Simulation summary

crystal & symmetry & system & theory & remark & E$_{vac}$ − E$_{CBM}$ [eV] & lab value \\
\hline
monoclinic CsSnCl3 & P21/c & (001) surface, 15.3 Å film & hybrid DFT (HSE06) & - & 2.72 & CsSnCl3 (Pm-3m): electron affinity 3.47 eV (film, IPES aligned with DFT DOS) \\
orthorhombic TlFeBr$_4$(0 0 1) surface & Pnna, No. 52 & 5.1 Å film & DFT-PBEsol & not the ground state & 5.44 & - \\
PbMn2O6 & P-31m & (11-20) surface, 9.8 Å film & DFT (r2SCAN) & not the ground state & 6.36 & - \\
ZrBrCl & - & neutral Br$_{\mathrm{Cl}}$ defect in a sheet, 36-atom cell & SG4 & - & 3.71 & - \\
rhombohedral Ge$_5$SSe$_3$Te(11$\bar{2}$0) surface & R3m, No. 160 & 5.9 Å film & HISS & - & 4.15 & - \\
trigonal Ga$_3$NPSb(11$\bar{2}$0) surface & P3m1, No. 156 & 3.7 Å film & DFT (r2SCAN) & - & 3.47 & - \\
rhombohedral TiSnPtS$_6$ & R3, No. 146 & 2D form, 2 layers & DFT (LDA) & doubtful: the cells may differ in a second way, such as a distortion that only some of them made, so their differences needn't come from the stated change & 5.94 & - \\
K2MgGeS4 & C2 & (100) surface, 3.5 Å film & WC & - & 2.96 & - \\
rhombohedral MnNiF$_6$(11$\bar{2}$0) surface & R$\bar{3}$, No. 148 & 12.4 Å film & DFT-PBEsol & - & 7.92 & - \\
trigonal Zr$_2$TaSiC$_4$(11$\bar{2}$0) surface & P3m1, No. 156 & 6.8 Å film & DFT-PBEsol & - & 3.35 & - \\
tetragonal K$_2$MgH$_4$(1 0 0) surface & I4/mmm, No. 139 & 10.0 Å film & HSE12s & - & 0.88 & - \\
orthorhombic Zn$_2$GaNO$_2$(1 0 0) surface & Cmc2$_1$, No. 36 & 9.6 Å film & r2SCAN+D4 & - & 3.83 & - \\
monoclinic CaScAuTe$_3$(1 1 0) surface & P2$_1$/m, No. 11 & 10.9 Å film & HISS & - & 3.46 & - \\
tetragonal Sr$_4$Sb$_2$O(1 0 0) surface & I4mm, No. 107 & 9.9 Å film & DFT-PBEsol & - & 2.37 & - \\
CdSe & P42/mnm & (100) surface, 11.1 Å film & DFT-PBEsol & - & 4.55 & CdSe (P63mc): electron affinity 4.95 eV (approximate value) \\
orthorhombic SnGe$_2$Se$_2$Te(1 1 0) surface & Cmc2$_1$, No. 36 & 11.4 Å film & TPSS & - & 3.59 & - \\
monoclinic Mg$_2$MnCl$_6$ & C2/m, No. 12 & 2D form, 2 layers & rVV10 & - & 4.66 & - \\
monoclinic Cd$_2$HgSe$_2$Te(0 1 0) surface & Cm, No. 8 & 11.0 Å film & DFT (LDA) & - & 4.83 & - \\
trigonal ZrGe$_2$O$_6$(10$\bar{1}$0) surface & P$\bar{3}$1m, No. 162 & 12.7 Å film & DFT-PBEsol & - & 4.36 & - \\
double perovskite Ca$_2$ScSbO$_6$(0 1 0) surface & - & 11.3 Å film & HISS+SOC & - & 2.93 & - \\
CdZn2S3 & P31m & (10-10) surface, 17.5 Å film & DFT-PBEsol & - & 4.01 & - \\
Cs2PdBi2 & Cmcm & (010) surface, 15.1 Å film & HSE12 & - & 1.55 & - \\
Pb4CdS3Se2 & R3m & (11-20) surface, 6.2 Å film & DFT (r2SCAN) & doubtful: the cell's symmetry or starting geometry may have kept it from a lower structure & 3.99 & - \\
monoclinic CsZnBr$_3$(0 0 1) surface & C2/m, No. 12 & 11.6 Å film & DFT-PBEsol & - & 2.38 & - \\